| Compound | Symmetry | System | experiment | Theory | Compression modulus [GPa] |
|---|---|---|---|---|---|
| yttrium nickel borocarbide | I4/mmm | on the r2SCAN structure | bulk modulus = 201.6 GPa (single crystal, 77 K, from ultrasonic single-crystal elastic constants) | RPA | 183 |
| alpha-SnSe | Pnma | - | bulk modulus = 31.1 GPa (alpha-SnSe, GeS type, orthorhombic Pnma, synchrotron powder XRD in DAC) | r²SCAN+rVV10, Reuss's bound, as under hydrostatic pressure | 29 |